LiVF3 [R-3], (0001) plane strained biaxially by -3%
functional: PBEsol
largest local magnetic moment (spin contribution): 1.725 μ_B
strain energy Es: 5.338 meV atom⁻¹
mean in-plane normal stress in the tension-positive convention: -2.967 GPa

Zn6Te5Se [P31m]
functional: MACE-MPA-0 (machine-learned potential)
C44: 18.19 GPa
Voigt-Reuss-Hill Poisson ratio ν_VRH: 0.304
polycrystalline P-wave velocity: 3.771 km/s
transverse wave speed cT in a polycrystalline solid: 2.001 km/s
θD from the mean sound velocity: 217.3 K

Zr2PtAg [P4/mmm], on the lattice of Zr2PtCu
functional: PBEsol+SOC
D(E) averaged from about 0.2 eV below to about 0.2 eV above EF: 0.940 states/eV per atom
⟨vF⟩: 4.022 10⁵ m/s

chalcopyrite MgSnAs2 [I-42d]
functional: LDA
calculated band gap Eg: 0.4 eV

HgZnS2 [P3m1]
functional: Stillinger-Weber (force field)
C44: 22.95 GPa

CdZnSSe [P3m1], -2% biaxial strain in the (0001) plane
functional: HSE06@PBE
calculated band gap Eg: 1.2 eV
observed: Cd0.5Zn0.5S0.5Se0.5 (wurtzite, P63mc): band gap = 2.45 eV (film, 300 K, optical transmission)

AlB3N4 [Pmm2], at 4.5 GPa
functional: GW (G0W0@PBE)
calculated band gap Eg: 3.8 eV

LaTaP2Cl2 [R-3m]
functional: PET-MAD-S 1.6 (machine-learned potential)
volume per atom: 23 Å3/atom